Computed values

DFT (PBEsol) predicts that Li3Ag3Sn2 (Pmm2) has a unit-cell edge length a of 4.696 angstrom, a unit-cell edge length b of 5.967 angstrom, a c-axis lattice parameter of 4.956 angstrom, a mass density of 6.958 g/cm3, an average distance from each atom to its closest neighbor of 2.840 angstrom and a shortest bond length from Li to its first coordination sphere of 2.810 angstrom.
In the lab, SiO2 (P41212) at ambient pressure shows a volume of 14.27 Å³/atom (296 K, diffraction). r²SCAN+rVV10 gives low cristobalite (SiO2) (under 1.5 GPa pressure) a volume per atom of 12.6 Å³/atom.
DFT (PBEsol) gives NbCoCu (Imma) (uniaxially strained by -2.4% along [001]) (remark: doubtful) a magnetic moment per atom of 0.10 μB/atom.
Experimentally, RbBr (Fm-3m) has a volume of 40.65 Å³/atom (diffraction). SevenNet-l3i5+D3(BJ) (machine-learned potential) predicts that CsCl-type RbBr (Pm-3m) has a volume per atom of 34.8 Å³/atom.
DFT (PBEsol) predicts that NiCu (P-3m1) has a density of states within about 0.2 eV of the Fermi energy of 1.127 states/eV per atom, an average Fermi velocity of 2.613 10⁵ m/s, a near-EF spin polarization of -61.80 %, a largest local magnetic moment (spin contribution) of 0.420 μB, a directionally averaged bare plasma frequency of 5.462 eV and a Drude plasma frequency for light polarized in the basal plane of 5.774 eV.
DFT (PBE) gives Ag3Cu3Al2 (R-3m) a density of states within about 0.2 eV of the Fermi energy of 0.275 states/eV per atom.
PBE+D3(BJ) predicts that BeZnSeTe (Pmm2) (+3.6% (100) biaxial strain) (remark: without LO-TO splitting) has a highest-frequency Γ mode without LO–TO splitting of 411 cm^-1.
DFT (PBE) predicts that Ag3In3Sb2 (Pmm2) (under 4 GPa pressure) has a density of states within about 0.2 eV of the Fermi energy of 0.413 states/eV per atom.
HSE03 predicts that SnGeO2 (P4/nmm) has a calculated lowest direct band-gap energy E_dir of 2.476 eV.
DFT-LDA predicts that a sheet of FeBi2Se4 has a near-EF spin polarization of -59.08 % and a largest local magnetic moment (spin contribution) of 3.126 μB.
DFT-LDA predicts that SrCoPO2 (P4/mmm) has a calculated bandgap energy of 0.00 eV.
PET-OMat-S (machine-learned potential) gives Mn2SbPb (P-6m2) (+2% biaxial strain in the (0001) plane) a volume per atom of 22.1 Å³/atom.